{"formula": "orthorhombic SnS (tin monosulfide)", "sg": "Pnma, #62", "case": "(010) facet, 6.0 Å film", "xc": "PET-OMat-S (machine-learned potential)", "surface energy [J/m2]": 0.41}
{"formula": "Si2GeSn", "sg": "R3m", "case": "(11-20) surface, 6.1 Å film, hydrogen-capped", "xc": "LDA", "ionization energy [eV]": 4.72}
{"formula": "orthorhombic AlOCl (aluminium oxychloride)", "sg": "Pmmn, #59", "case": "ultrathin sheet, 2 layers", "xc": "r²SCAN+D3(BJ)", "cleavage energy [J/m2]": 0.25}
{"formula": "hexagonal close-packed palladium", "case": "(10-10) facet, 11.8 Å film", "xc": "MEAM (force field)", "surface energy [J/m2]": 1.44, "measured": "Pd (fcc, Fm-3m): mean surface energy 2.1 J/m²"}
{"formula": "AcH2", "sg": "Fm-3m", "case": "(111) surface, 10.1 Å film", "xc": "LDA+SOC", "density of states within about 0.2 eV of the Fermi level [states/eV per atom]": 0.214}
{"formula": "tetragonal Ag2NiSn", "sg": "P4/nmm, #129", "case": "(100) facet, 4.2 Å film", "xc": "PBEsol", "surface energy [J/m2]": 1.11}
{"formula": "trigonal Mg2ZnO3", "sg": "P-3m1, #164", "case": "antimony at the zinc position, 1 in 6", "xc": "PBEsol", "substitution energy [eV]": 3.25}
{"formula": "monoclinic SnCSi10", "sg": "Cm, #8", "xc": "GFN1-xTB (tight binding)", "volume [Å³/atom]": 20.4}
{"formula": "rhombohedral TlPF6 (thallium hexafluorophosphate)", "sg": "R-3m, #166", "case": "potassium at the thallium position, 1 in 4", "xc": "rev-vdW-DF2", "remark": "doubtful: it includes the strain energy of another functional's geometry", "substitution energy [eV]": -2.35}
{"formula": "monoclinic Ga2Al2AsSb3", "sg": "Cm, #8", "xc": "PBEsol", "lattice constant a [Å]": 14.10, "lattice constant b [Å]": 4.260, "lattice constant c [Å]": 7.362, "density [g/cm³]": 4.836, "mean distance to the nearest neighbour [Å]": 2.554, "β of the conventional cell [°]": 100.2}
{"formula": "trigonal Zn4SSe2Te", "sg": "P3m1, #156", "case": "(11-20) facet, 6.0 Å film", "xc": "PBEsol", "surface energy [J/m2]": 0.33}
{"formula": "orthorhombic Cs5Cl3Br2", "sg": "Cmmm, #65", "case": "neutral vacancy on the bromine sublattice, 30-atom cell, from the pure elements", "xc": "PBE", "remark": "doubtful: it includes the strain energy of another functional's geometry", "formation energy [eV]": 4.17}
{"formula": "trigonal InGaAs2", "sg": "P3m1, #156", "case": "(11-20) facet, 8.4 Å film", "xc": "SevenNet-l3i5 (machine-learned potential)", "surface energy [J/m2]": 0.41}
{"formula": "YScInAlO6", "sg": "R3", "xc": "MACE-MPA-0 (machine-learned potential)", "formation energy [eV/atom]": -2.98}
{"formula": "MnP-type PdSi", "sg": "Pnma", "case": "(010) surface, 6.9 Å film", "xc": "r2SCAN", "density of states within about 0.2 eV of the Fermi level [states/eV per atom]": 0.352}
{"formula": "trigonal In4Ga3AlN8", "sg": "P3m1, #156", "case": "neutral indium antisite on the gallium site (site 3 of 3), 48-atom cell, from the pure elements", "xc": "MACE-MPA-0 (machine-learned potential)", "formation energy [eV]": 0.86}
{"formula": "trigonal TaNbWP3", "sg": "P3m1, #156", "case": "lead at the tantalum position, 1 in 4", "xc": "r2SCAN", "density of states within about 0.4 eV of the Fermi level [states/eV per atom]": 0.421}
{"formula": "orthorhombic In2AlN3", "sg": "Cmc21, #36", "case": "(100) facet, 5.1 Å film", "xc": "HSE06@PBE", "electron affinity [eV]": 4.21}
{"formula": "PdAuSn2", "sg": "P-3m1", "case": "(10-10) surface, 7.3 Å film", "xc": "PBE", "mean distance to the nearest neighbour [Å]": 2.728, "distance between the film's outermost nuclei [Å]": 5.642, "shortest distance between two atoms [Å]": 2.711}
{"formula": "hexagonal TiMoS4", "sg": "P-6m2, #187", "case": "aluminum at the titanium position, 1 in 4", "xc": "PBE+D3(BJ)", "density of states within about 0.4 eV of the Fermi level [states/eV per atom]": 0.217}
{"formula": "tetragonal Ga3AlSb2As2", "sg": "P-4m2, #115", "case": "beryllium at the aluminum position, 1 in 4", "xc": "MACE-MPA-0 (machine-learned potential)", "substitution energy [eV]": 0.50}
{"formula": "monoclinic Ti4VCrC4", "sg": "C2/m, #12", "case": "neutral vacancy on the titanium sublattice (site 1 of 2), 30-atom cell, from the pure elements", "xc": "LDA", "formation energy [eV]": 4.46}
{"formula": "aktashite (Cu6Hg3As4S12)", "case": "neutral vacancy on the arsenic sublattice (site 2 of 2), 25-atom cell", "xc": "PBEsol+D3(BJ)", "remark": "doubtful", "net spin moment of the cell [μB]": 0.031, "largest spin moment on one atom [μB]": 0.003}
{"formula": "chalcopyrite magnesium silicon nitride", "case": "(110) facet, 11.4 Å film", "xc": "HSE06@PBE", "calculated smallest direct gap [eV]": 4.176, "measured": "MgSiN2 (Pna21): smallest direct gap 6.35 eV (film, optical transmittance)"}
{"formula": "Heusler MnNi2Sb", "sg": "Fm-3m, #225", "case": "(110) facet, 4.2 Å film", "xc": "PBEsol", "work function [eV]": 4.47}
{"formula": "tetragonal LiAg", "sg": "I41/amd, #141", "case": "(001) facet, 7.5 Å film", "xc": "PBE+D4", "calculated band gap [eV]": 0.00}
{"formula": "HfPt3Se4Te4", "sg": "P3m1", "xc": "r²SCAN+D3(BJ)", "formation energy [eV/atom]": -0.57}
{"formula": "monoclinic In3Ga2Sb5", "sg": "C2, #5", "case": "(100) facet, 10.1 Å film", "xc": "PBEsol", "ionization energy [eV]": 4.83}
{"formula": "LaNiSi", "sg": "I41md", "xc": "r2SCAN", "formation energy [eV/atom]": -0.74}
{"formula": "trigonal SnP (tin monophosphide)", "sg": "P-3m1, #164", "case": "(11-20) facet, 8.3 Å film", "xc": "LDA", "remark": "doubtful: it includes the strain energy of another functional's geometry", "surface energy [J/m2]": 0.63}
{"formula": "delta′-niobium nitride", "xc": "PBEsol", "lattice constant a [Å]": 2.958, "lattice constant c [Å]": 5.504, "measured": "a = 2.968, c = 5.535 Å (δ', anti-NiAs type, nominal formula, NbNx)"}
{"formula": "cubic Mo6CoAl", "sg": "Pm-3, #200", "xc": "MACE-MPA-0 (machine-learned potential)", "volume [Å³/atom]": 15.0}